Simulation summary

[r2SCAN+rVV10] FOY [P-3m1]: volume = 13 Å³/atom [experiment: FOY (R-3m): volume = 13.10 Å³/atom (diffraction)]
[r²SCAN] AgAu2Th [Fm-3m]: volume = 22 Å³/atom